Q: What does HSE give for YTaN2O in Pmc21 (on the lattice of LaTaN2O)?
A: The calculated smallest direct gap is 2.882 eV.
When unstrained YTaN2O (alloy, Pnma) is measured, the band gap is 2.1 eV (diffuse reflectance).

Task: estimate the HSE result for Ag₃TeO₄F in P4̄3m.
Answer: calculated smallest direct gap 2.125 eV

Task: estimate the HSE result for ZnCdO₂ in P4/mmm (+1.2% uniaxial strain parallel to [001]) (remark: doubtful).
Answer: calculated smallest direct gap 2.660 eV

Task: estimate the B1WC result for AgC₂N₃ in Pnma (biaxially strained by +2% in the (001) plane, cell otherwise fixed).
Answer: calculated smallest direct gap 5.094 eV

Task: estimate the HSE06+D3(BJ) result for HfSSe in P-3m1.
Answer: calculated smallest direct gap 2.313 eV

Q: What does HISS+SOC give for CaYAgSe₃ in Cmcm (at the lattice parameters of SrYAgSe₃)?
A: The calculated smallest direct gap is 2.680 eV.

Q: What does GGA-PBEsol give for CaSO₄ in Cmcm?
A: The calculated smallest direct gap is 5.644 eV.

Q: What does HSE give for Fr₂AgBiBr₂Cl₄ in I4/mmm?
A: The calculated smallest direct gap is 3.644 eV.

Q: What does HSE give for Ga3AlPAs3 in Pmm2 (+0.5% biaxial strain in the (001) plane)?
A: The calculated smallest direct gap is 1.897 eV.

Q: What does HSE give for In₃AlP₃As in R3m?
A: The calculated smallest direct gap is 1.332 eV.

Task: estimate the HSE12 result for Ag₂TeF₆ in R3̄.
Answer: calculated smallest direct gap 4.548 eV

Q: What does HSE give for YNbS4 in C2/c?
A: The calculated smallest direct gap is 1.202 eV.

Q: What does r²SCAN+D3(BJ) give for alpha-quartz GeO2 in P3121 (+3% biaxial strain in the (0001) plane)?
A: The calculated smallest direct gap is 4.250 eV.
In the lab, unstrained GeO2 (hexagonal, quartz type, P3121) shows a band gap of 6.6 eV.

Q: What does HSE give for Cs₂PtCl₂Br₂ in Pmm2?
A: The calculated smallest direct gap is 3.380 eV, the shear modulus (Hill average) is 5.32 GPa, the Young's modulus (Hill average) is 13.35 GPa, the Poisson's ratio (Hill average) is 0.254, the longitudinal speed of sound in a polycrystal is 2.011 km/s and the transverse speed of sound in a polycrystal is 1.154 km/s.

Task: estimate the MS-PBEl result for Fr₂KAsH₂F₄ in I4/mmm.
Answer: calculated smallest direct gap 2.844 eV

Task: estimate the evGW0@PBEsol result for Al₄TeSeS₂ in R3m (pressure: 4 GPa).
Answer: calculated smallest direct gap 2.196 eV